HfTaV2C4 (space group Cmmm); hybrid DFT (HSE06); density of states within about 0.2 eV of the Fermi level: 0.376 states/eV per atom
Fe2NiRu5 (space group I4/mmm); DFT (PBEsol); lowest optical phonon at the zone centre (negative if imaginary): 109.5 cm⁻¹
ordered Cd0.75Zn0.25Pt (space group I4/mmm); DFT (PBEsol); bulk modulus: 176 GPa
WTaAl2 (space group Cmmm); DFT (LDA); volume: 15 Å³/atom
KAgO2 (space group C2/c), +0.5% (001) biaxial strain; hybrid DFT (HSE06); calculated smallest direct gap: 3.203 eV
Cu3Zn (space group P63/mmc); hybrid DFT (HSE06); volume: 12 Å³/atom
Mg4CuAg3Sb4 (space group P-43m); PET-OMAD-S (machine-learned potential); shear modulus (Hill average): 19.64 GPa; Young's modulus (Hill average): 53.34 GPa; highest zone-centre vibration of the computed cell: 207.5 cm⁻¹; energy of mixing from MgAgSb and MgCuSb in the F-43m structure: 2.218 meV/atom; Poisson's ratio (Hill average): 0.358; longitudinal speed of sound in a polycrystal: 3.798 km/s
Ag (space group R-3m); hybrid DFT (HSE06); calculated band gap: 0.0 eV; vs experiment: Ag (Fm-3m): band gap = 0 eV (a metal, no gap)